Calculated properties

KRbAgRhF6 [F-43m]; r2SCAN+D3(BJ); average volume per atom 16 A^3/atom
LuNbN2 [P6_3/mmc]; DFT (PBEsol); average volume per atom 11 A^3/atom
Nb4V2CN [P-3m1]; MACE-MPA-0 (machine-learned potential); average volume per atom 14 A^3/atom
LaScO3 [R-3]; HISS; average volume per atom 14 A^3/atom [experiment: LaScO3 (Pnma): volume 13.31 Å³/atom (diffraction)]
LuTaP2 [P63/mmc]; hybrid DFT (HSE06); average volume per atom 18 A^3/atom
TiIrPtCo [Pmmm]; DFT (r2SCAN); average volume per atom 14 A^3/atom
Tl2Ga2S3Te [P3m1], under 0.5 GPa pressure; MACE-MPA-0+D3(BJ) (machine-learned potential); average volume per atom 27 A^3/atom
BaPbBO3Br [P3]; MACE-MPA-0 (machine-learned potential); average volume per atom 25 A^3/atom
HfZrCr3Mo [R3m]; DFT (r2SCAN); average volume per atom 16 A^3/atom
MoBiAs [Cmc2_1]; hybrid DFT (HSE06); average volume per atom 20 A^3/atom
L12 MnNi3 [Pm-3m], +2% strain applied along the [001] axis; TM; average volume per atom 11 A^3/atom [experiment: unstrained MnNi3 (Pm-3m): volume 11.60 Å³/atom (diffraction)]
ZrV3C4 [Pm-3m]; DFT (PBEsol); average volume per atom 10 A^3/atom